Benchmark for KZnSb (P63/mmc)

Lattice constant a
- calculated, HSE06: 4.548 Å
- calculated, PBEsol: 4.5 Å
- calculated, r2SCAN: 4.523 Å
- lab: 4.54 Å (diffraction)

Volume
- calculated, HSE06: 31.75 Å³/atom
- calculated, AFQMC on the volume (with the RPA's size correction): 30.65 Å³/atom
- calculated, r2SCAN: 31.17 Å³/atom
- calculated, LDA: 28.66 Å³/atom
- calculated, PET-MAD-S 1.6 (machine-learned potential): 30.83 Å³/atom
- calculated, PET-OMAD-S (machine-learned potential): 30.43 Å³/atom
- calculated, PBEsol: 30.06 Å³/atom
- calculated, HSEsol: 30.58 Å³/atom
- calculated, PBE: 32.36 Å³/atom
- calculated, PET-OMat-S (machine-learned potential): 32.4 Å³/atom
- calculated, r²SCAN+rVV10: 30.41 Å³/atom
- calculated, the RPA on the volume (on PBEsol's orbitals): 30.65 Å³/atom
- calculated, SevenNet-0+D3(BJ) (machine-learned potential): 30.11 Å³/atom
- calculated, optB86b-vdW: 30.7 Å³/atom
- lab: 31.24 Å³/atom (diffraction)

Lattice constant c
- calculated, r2SCAN: 10.57 Å
- calculated, HSE06: 10.66 Å
- lab: 10.5 Å (diffraction)